First-principles data

SnCdSTe in Amm2
functional: PET-OMat-S (machine-learned potential)
remark: doubtful: it includes the strain energy of another functional's geometry
E$_{form}$: -0.31 eV atom⁻¹

ScGaAl2N4 in P4/mmm
functional: PBE
effective mass of electrons: 0.23 m_0

GaInNAs in Pmm2, (100) in-plane biaxial strain of -3%
functional: PBEsol
average DOS within approximately ±0.2 eV of the Fermi level: 0.162 states/eV per atom
mean Fermi velocity ⟨v$_{F}$⟩: 3.630 10⁵ m/s
average in-plane stress (tensile positive): -4.288 GPa

WSSe, two-dimensional (2D) nanosheet
functional: LDA
lowest q = 0 optical phonon frequency ν$_{opt}$ (minus sign if imaginary): 204.7 cm-1

4H-Si, (11$\bar{2}$0) in-plane biaxial strain of +2%
functional: rSCAN
hole effective mass (harmonic mean over directions): 0.254 m_0
experiment: unstrained Si (phase not stated): hole mass 0.16 m_e (lowest hole mass)

PbInS in R$\bar{3}$m
functional: rev-vdW-DF2
cell volume per atom: 29.2 Å3/atom

Nb$_{3}$Zr in P2/m
functional: MACE-MPA-0 (machine-learned potential)
lowest q = 0 optical phonon frequency ν$_{opt}$ (minus sign if imaginary): 96.13 cm-1

WNbS$_{2}$Te$_{2}$, two-dimensional (2D) nanosheet, in-plane strain: -1%, biaxial
functional: r2SCAN
remark: doubtful
electron work function: 4.87 eV

rock-salt TaN
functional: LDA
bulk modulus B: 376 GPa
experiment: TaN (phase not stated): bulk modulus 288 GPa

ordered Hf$_{0.25}$Zr$_{0.75}$Se$_{2}$ in P$\bar{3}$m1
functional: PET-OMat-S+D3(BJ) (machine-learned potential)
cell volume per atom: 24.4 Å3/atom

ordered GeS$_{0.5}$Se$_{0.5}$ in P4/mmm
functional: r2SCAN
E$_{form}$: -0.13 eV atom⁻¹

ordered Hf$_{0.5}$Zr$_{0.5}$O$_{2}$ in Pc, P = 2.5 GPa
functional: PBEsol
unit cell dimension a: 5.076 Å
lattice constant b: 5.194 Å
lattice constant c: 5.226 Å
ρ: 8.152 g/cm3
⟨d$_{NN}$⟩: 2.071 Å
(V − V$_{0}$)/V$_{0}$: -1.489 %

NbSrO$_{3}$ in Pm$\bar{3}$m, P = 20 GPa
functional: r2SCAN
calculated energy gap: 0.00 eV

ordered Mg$_{0.2}$Cd$_{0.2}$Zn$_{0.6}$S in R3m
functional: PBEsol
remark: doubtful: it includes the strain energy of another functional's geometry
E$_{form}$: -0.86 eV atom⁻¹

ordered Ge$_{0.25}$Si$_{0.75}$O$_{2}$ in C2/m
functional: PBE
E$_{form}$: -2.35 eV atom⁻¹

cubic double perovskite Sr$_{2}$MgTeO$_{6}$
functional: RPBE
remark: doubtful
hole effective mass (harmonic mean over directions): 1.133 m_0

Ru2Co3Ni3 in P4mm
functional: PBE
E$_{form}$: 0.14 eV atom⁻¹

InGa$_{2}$PBi$_{2}$ in I$\bar{4}$m2, (001) in-plane biaxial strain of -1.5%
functional: rev-vdW-DF2
remark: doubtful: the average over energy may be far from the value at the Fermi level itself, and can even change the other way
average DOS within approximately ±0.2 eV of the Fermi level: 0.167 states/eV per atom

ordered Si$_{0.5}$Sn$_{0.5}$ in Fmmm, (010) in-plane biaxial strain of -3.6%
functional: PBEsol
remark: without LO-TO splitting
highest Γ-point phonon frequency: 464 cm-1

ordered Ga$_{0.5}$Al$_{0.5}$Sb in F$\bar{4}$3m
functional: LAK
calculated energy gap: 0.99 eV

NiCoFe$_{2}$ in P4/mmm, P = 7.5 GPa
functional: SCAN
net magnetization: 2.08 μB/atom

zinc-blende PbTe in F-43m
functional: PET-MAD-S 1.6 (machine-learned potential)
cell volume per atom: 48.1 Å3/atom
experiment: PbTe (Fm-3m): volume 29.18 Å³/atom (diffraction)

ordered In$_{0.125}$Ga$_{0.625}$Al$_{0.25}$Te in P3m1
functional: PET-OMAD-S+D3(BJ) (machine-learned potential)
C$_{44}$: 14.23 GPa
Poisson's ratio (Hill): 0.262

TaFeBa$_{2}$O$_{6}$ in P4/mmm, non-spin-polarized
functional: r2SCAN
remark: doubtful: it includes the strain energy of another functional's geometry
energy difference E − E(FM start): 1833 meV per Fe atom

SbNbC$_{2}$, two-dimensional (2D) nanosheet
functional: GLLB-SC
hole effective mass (harmonic mean over directions): 0.732 m_0

YScTa2O8 in P2, +1.6% uniaxial strain along [010]
functional: PBEsol
longest Y bond length in the first coordination shell: 2.326 Å
average Poisson strain: -0.362 %

ordered Sn$_{1.5}$GeSi$_{0.5}$N$_{4}$ in Pm, +0.75% strain applied along the [100] axis
functional: PBE
remark: doubtful
hole effective mass (harmonic mean over directions): 1.693 m_0

rhombohedral Sb, (0001) in-plane biaxial strain of -1%
functional: SCAN
cell volume per atom: 29.7 Å3/atom
experiment: unstrained Sb (R-3m): volume 30.21 Å³/atom (299 K, diffraction)

ordered Zr$_{0.5}$Ti$_{0.5}$Ni in Pm
functional: PET-OMat-S (machine-learned potential)
remark: doubtful; without LO-TO splitting
highest Γ-point phonon frequency: 234 cm-1

ordered CdSn$_{0.5}$Ge$_{0.5}$O$_{3}$ in R3
functional: SevenNet-l3i5 (machine-learned potential)
VRH shear modulus G: 41.78 GPa
aggregate Young's modulus Y (VRH): 113.5 GPa
C$_{11}$: 244.3 GPa
C$_{12}$: 126.0 GPa
C$_{13}$: 81.04 GPa
C$_{33}$: 174.0 GPa

In$_{2}$YN$_{3}$ in P$\bar{3}$m1
functional: PBE
cell volume per atom: 13.6 Å3/atom

Na2NiO2 in I4/mmm
functional: PBE
E$_{form}$: -1.14 eV atom⁻¹